{"compound": "beta-brass (ZnCu)", "method": "vdW-DF", "N(E) within ~0.2 eV of EF [states/eV per atom]": 0.253, "avg. Fermi velocity vF [10⁵ m/s]": 13.01}
{"compound": "A15 V3Ge", "method": "DFT-PBEsol", "N(E) within ~0.2 eV of EF [states/eV per atom]": 1.483}
{"compound": "Al2InP2As", "space_group": "P3m1", "method": "DFT-PBEsol", "average volume per atom [Å3/atom]": 22.8}
{"compound": "ordered KLiTe0.5S0.5", "space_group": "Imma", "method": "WC", "remark": "doubtful", "directionally averaged hole effective mass (harmonic mean) [mₑ]": 1.051}
{"compound": "InBPSb", "space_group": "R3m", "system": "biaxially strained by +3% in the (0001) plane, cell otherwise fixed", "method": "optB88-vdW", "strain energy [meV atom⁻¹]": 19.18, "average in-plane stress (tensile positive) [GPa]": 4.136}
{"compound": "NaCl-type LaSe", "system": "(001) biaxial strain, ε = +1%", "experimental value": "unstrained LaSe (Fm-3m): volume 27.65 Å³/atom (diffraction)", "method": "PET-OMat-S (machine-learned potential)", "average volume per atom [Å3/atom]": 28.9}
{"compound": "hexagonal WC", "space_group": "P-6m2", "method": "DFT-PBEsol", "N(E) within ~0.2 eV of EF [states/eV per atom]": 0.146, "direction-averaged Drude plasma frequency [eV]": 3.322, "ωp (basal plane) [eV]": 3.363, "ωp ∥ c [eV]": 3.237, "product of resistivity and electron mean free path, averaged over directions [10⁻¹⁶ Ω m²]": 24.69, "(ρλ)_ab [10⁻¹⁶ Ω m²]": 23.37}
{"compound": "wurtzite SiC", "system": "biaxially strained by -2.25% in the (10-10) plane, cell otherwise fixed", "method": "PET-OMat-S+D3(BJ) (machine-learned potential)", "lowest ω_opt(Γ) (< 0 if imaginary) [cm⁻¹]": 245.7}
{"compound": "Al2W3Ti3", "space_group": "R32", "method": "DFT-r2SCAN", "average volume per atom [Å3/atom]": 15.8}
{"compound": "BaPd2P2", "space_group": "I4/mmm", "method": "DFT (LDA)", "bulk modulus B0 [GPa]": 114}
{"compound": "TiRu2Ta3", "space_group": "P4/mmm", "method": "DFT-PBEsol", "formation energy from the elements [eV/atom]": -0.27}
{"compound": "AlScP2", "space_group": "P-4m2", "method": "PET-MAD-S 1.6 (machine-learned potential)", "formation energy from the elements [eV/atom]": -0.89}
{"compound": "SnAgPdSb", "space_group": "P3m1", "method": "DFT-r2SCAN", "lowest ω_opt(Γ) (< 0 if imaginary) [cm⁻¹]": 71.70}
{"compound": "Tl2MgY3", "space_group": "P-3m1", "method": "DFT-PBEsol", "bulk modulus B0 [GPa]": 60}
{"compound": "AlBNP", "space_group": "P3m1", "method": "DFT (LDA)", "formation energy from the elements [eV/atom]": -0.91}
{"compound": "cristobalite-type BAsO4", "space_group": "I-4", "system": "at 3 GPa", "method": "DFT-r2SCAN", "effective mass of electrons [mₑ]": 0.63}
{"compound": "wurtzite AlN", "system": "(0001) biaxial strain, ε = +2%", "experimental value": "unstrained AlN (2H, P63mc): band gap 6.2 eV (300 K)", "method": "GW (G₀W₀@PBE)", "theoretical lowest direct band-gap energy E_dir [eV]": 5.357}
{"compound": "HfTi2CN2", "space_group": "I4/mmm", "method": "vdW-DF-cx", "N(E) within ~0.2 eV of EF [states/eV per atom]": 0.368}
{"compound": "AlH3", "space_group": "R-3c", "system": "external pressure of 20 GPa", "experimental value": "AlH3 (R-3c) at ambient pressure: optical gap 3.72 eV (powder, UV-vis diffuse reflectance absorption edge)", "method": "LDA (VWN)", "theoretical lowest direct band-gap energy E_dir [eV]": 3.287}
{"compound": "ZnO", "space_group": "F-43m", "system": "+1.2% uniaxial strain along [110]", "experimental value": "unstrained ZnO (P63mc): volume 11.90 Å³/atom (298 K, diffraction)", "method": "DFT-r2SCAN", "average volume per atom [Å3/atom]": 11.9}
{"compound": "AuIn2", "space_group": "Fm-3m", "system": "+0.8% biaxial strain in the (001) plane", "experimental value": "unstrained AuIn2 (Fm-3m): volume 22.91 Å³/atom (diffraction)", "method": "DFT-r2SCAN", "average volume per atom [Å3/atom]": 23.8}
{"compound": "Pb2SnSe2Te", "space_group": "I4/mmm", "method": "WC", "theoretical bandgap energy [eV]": 0.00}
{"compound": "Mg3STe2", "space_group": "I-4m2", "method": "GLLB-SC", "theoretical bandgap energy [eV]": 4.20}
{"compound": "Nb2WTa", "space_group": "Fm-3m", "method": "DFT-r2SCAN", "formation energy from the elements [eV/atom]": -0.01}
{"compound": "TaWGe", "space_group": "P3m1", "method": "PET-MAD-S 1.6 (machine-learned potential)", "remark": "without LO-TO splitting", "ω_max(Γ) [cm⁻¹]": 248}
{"compound": "AgNb3", "space_group": "Pm-3m", "system": "at the lattice parameters of W3Ag", "method": "PW91", "N(E) within ~0.2 eV of EF [states/eV per atom]": 1.103, "avg. Fermi velocity vF [10⁵ m/s]": 4.442}
{"compound": "MoAl2", "space_group": "P4/mmm", "method": "PET-OMAD-S (machine-learned potential)", "average volume per atom [Å3/atom]": 18.7}
{"compound": "Al3AsSb2", "space_group": "P3m1", "system": "under uniaxial strain of -3% in the [0001] direction", "method": "WC", "directionally averaged hole effective mass (harmonic mean) [mₑ]": 0.267}
{"compound": "antifluorite Mg2Sn", "space_group": "Fm-3m", "experimental value": "volume 25.80 Å³/atom (diffraction)", "method": "DFT-r2SCAN", "average volume per atom [Å3/atom]": 25.8}
{"compound": "TiTaC2", "space_group": "P4/nmm", "system": "superlattice with 2/2 periodicity", "method": "DFT-PBEsol", "average volume per atom [Å3/atom]": 10.5}
{"compound": "AlCuHf2", "space_group": "I4/mmm", "system": "at the lattice parameters of Ti2CuAl", "method": "DFT-PBEsol", "N(E) within ~0.2 eV of EF [states/eV per atom]": 0.736, "avg. Fermi velocity vF [10⁵ m/s]": 4.859, "direction-averaged Drude plasma frequency [eV]": 6.166, "ωp (basal plane) [eV]": 6.879, "ωp ∥ c [eV]": 4.406, "product of resistivity and electron mean free path, averaged over directions [10⁻¹⁶ Ω m²]": 7.604}
{"compound": "CaCu5-type Cu5Y", "method": "DFT-r2SCAN", "bulk resistivity × MFP, c direction [10⁻¹⁶ Ω m²]": 6.178}